## hafnium oxide (HfO2) (P42/nmc), -1.5% strain applied along the [100] axis
GW (G0W0 from LDA) results
calculated E_g (direct): 6.455 eV
measured: unstrained HfO2 (monoclinic, P21/c): smallest direct gap 5.61 eV (powder, 300 K, diffuse reflectance)